Calculated properties

A neutral Mo vacancy in WMoS2Se2 (space group P-6m2) (24-atom cell, from the pure elements) was studied in PET-OMat-S (machine-learned potential) (remark: doubtful: it includes the strain energy of another functional's geometry), where its ΔE_f equals 6.13 eV.
When InN (P63mc) is measured, the band gap is 0.7 eV (approximate). Within HSE06, wurtzite InN (space group P63mc) is found to have a calculated energy gap of 0.73 eV.
Experimentally, LaNi2Ge2 (I4/mmm) has a = 4.187, c = 9.918 Å (CeAl2Ga2 type). LaNi2Ge2 (space group I4/mmm) was studied in r2SCAN, where its lattice parameter a equals 4.186 Å, its cell parameter along the c axis equals 9.874 Å, its crystallographic density D_x equals 7.708 g/cm³, its mean nearest-neighbor separation equals 2.547 Å and its shortest interatomic distance equals 2.375 Å.
In2GaTe3 (space group P-3m1) was studied in MS2, where its D(E) averaged from about 0.4 eV below to about 0.4 eV above E_F equals 0.389 states/eV per atom.
The (11-20) surface of Sn2SbCl (space group R-3m) (4.5 Å film) was studied in HSE06, where its calculated direct band gap equals 1.088 eV.
Au2Ag7InSn2 (space group Amm2) was studied in PBEsol, where its crystallographic density D_x equals 11.19 g/cm³, its mean nearest-neighbor separation equals 2.879 Å, its lattice parameter a equals 9.373 Å, its length of lattice vector b equals 3.021 Å, its cell parameter along the c axis equals 15.74 Å and its average distance from Sn to its 12 nearest neighbors equals 3.016 Å.
Within PBE, neutral hydrogen at an interstitial site in InGa3Al2N6 (space group P3m1) (relative to the pure elements, supercell of 36 atoms) is found to have a ΔE_f of 1.38 eV.
HfSSe (space group P3m1) was studied in LDA, where its calculated direct band gap equals 1.425 eV.
Pd3Zn (space group P63/mmc) was studied in PBE (remark: doubtful), where its D(E) averaged from about 0.4 eV below to about 0.4 eV above E_F equals 0.814 states/eV per atom.
Within PBE, a neutral As vacancy in zinc-blende InAs (space group F-43m) (32-atom cell) is found to have an average outward movement of the atoms coordinating the defect site of -0.232 Å and a maximum host-atom displacement of 0.232 Å.
When Fe0.5Ni0.5 (alloy, Fm-3m) is measured, the ordered moment is 2.6 μB (for Fe, neutron diffraction and magnetometry). L10 NiFe (space group P4/mmm) was studied in LDA, where its D(E) averaged from about 0.2 eV below to about 0.2 eV above E_F equals 0.608 states/eV per atom, its Fermi-surface average of v_F equals 4.830 10⁵ m/s, its electron spin polarization in an energy window around E_F equals -46.29 % and its largest atomic spin magnetic moment equals 2.709 Bohr magnetons.
Within PBEsol, Au2P3TeI2 (space group Pm) is found to have a crystallographic density D_x of 7.174 g/cm³, a mean nearest-neighbor separation of 2.544 Å, a lattice parameter a of 4.297 Å, a length of lattice vector b of 3.780 Å, a cell parameter along the c axis of 12.43 Å and a lattice parameter β (conventional cell) of 95.40 °.
Within r2SCAN, a neutral vacant technetium site in ThTc2Si2 (space group I4/mmm) (biaxial ε_∥ = +1.6%, (001) plane in the ordered lattice's basis, cell size 25 atoms, μ_i at pure-element values) is found to have a ΔE_f of 1.77 eV.
Within PET-MAD-S 1.6+D3(BJ) (machine-learned potential), BiSb3Te6 (space group Cm) is found to have a volume per atom of 33.4 Å3/atom.
A neutral silicon-on-germanium antisite (site 2 of 2) in ordered Ge0.75Si0.25O2 (space group P2/m) (relative to the pure elements, supercell of 48 atoms) was studied in SevenNet-l3i5 (machine-learned potential), where its ΔE_f equals -2.93 eV.
A (11-20)-oriented surface of ordered Cd0.5Hg0.5Se0.5Te0.5 (space group P3m1) (film thickness 6.8 Å) was studied in SevenNet-l3i5 (machine-learned potential), where its γ_surf equals 0.12 J m⁻².
Within PBE, ordered ScAl0.5Ga0.5O3 (space group R3) (remark: doubtful) is found to have a reciprocal of the direction-averaged inverse hole effective mass of 1.325 m0.
As measured, LuPO4 (I41/amd) has an optical gap of 8.6 eV (host exciton creation energy). xenotime-type LuPO4 was studied in HSE06@PBE, where its calculated largest gap near E_F equals 7.995 eV and its calculated energy separation between the highest filled and lowest empty states equals 7.995 eV.
A (010)-oriented surface of FeNiB2 (space group Pmn21) (film thickness 15.3 Å) was studied in BLYP, where its workfunction equals 3.97 eV.
Within HSE06@PBE, ZnSiN2 (space group R-3m) is found to have a calculated energy gap of 3.42 eV.
Within PBEsol, RuCoAl (space group I4mm) is found to have a lattice parameter a of 2.856 Å, a cell parameter along the c axis of 9.091 Å, a crystallographic density D_x of 8.376 g/cm³, a mean nearest-neighbor separation of 2.494 Å and a shortest interatomic distance of 2.478 Å.
A thin film exposing the (100) face of CoNiCu (film thickness ca. 12 Å, {0001} surface in the underlying hexagonal setting) was studied in RPBE, where its workfunction equals 5.07 eV.
Substitutional tin on the aluminum site in GaAlB3N5 (space group R3m) (1/4 substitution) was studied in PBEsol (remark: doubtful: the moment doesn't fit the electron count, so bands are partly filled on this k-mesh), where its total magnetic moment per cell equals 0.627 Bohr magnetons and its largest atomic spin magnetic moment equals 0.122 Bohr magnetons.
Within LAK, ordered Al0.2Ga0.8As0.2Sb0.8 (space group Cm) is found to have an E_form of -0.30 eV atom⁻¹.
ordered Cd0.75Hg0.25S (space group Amm2) was studied in PBEsol, where its calculated largest gap near E_F equals 0.521 eV and its calculated energy separation between the highest filled and lowest empty states equals 0.521 eV.
Cd3HgSeTe3 (space group Cm) was studied in PET-OMat-S+D3(BJ) (machine-learned potential), where its transverse acoustic velocity v_T in polycrystalline form equals 1.400 km/s and its θ_D^el equals 146.0 K.
Within PBE, substitutional chlorine on the oxygen site (next to 1 Ir and 2 Ti) in TiIrO4 (space group Cmmm) (1/16 substitution) is found to have a D(E) averaged from about 0.4 eV below to about 0.4 eV above E_F of 0.356 states/eV per atom.
Within LDA, a (110)-oriented surface of WCoCuAl (space group P4mm) (film thickness 3.9 Å) (remark: doubtful: it includes the strain energy of another functional's geometry) is found to have a γ_surf of 2.41 J m⁻².
The (010) surface of W2MoGeSi5 (space group Cm) (6.8 Å film) was studied in PBEsol, where its mean nearest-neighbor separation equals 2.544 Å, its vertical distance between the film's topmost and bottommost nuclei equals 4.963 Å and its shortest interatomic distance equals 2.497 Å.
The (010) surface of NbPt2 (space group Immm) (6.0 Å film) was studied in PBEsol, where its workfunction equals 4.26 eV.
Substitutional carbon on the nitrogen site (next to 1 Mo and 3 W) in ordered W0.5Mo0.5N (space group P3m1) (1/18 substitution) was studied in PBEsol, where its D(E) averaged from about 0.4 eV below to about 0.4 eV above E_F equals 0.661 states/eV per atom.
Within PBEsol, a thin film exposing the (110) face of BSb (thickness ~8 Å, N replacing the outermost Sb atoms) is found to have a valence band maximum below the vacuum level of 5.46 eV.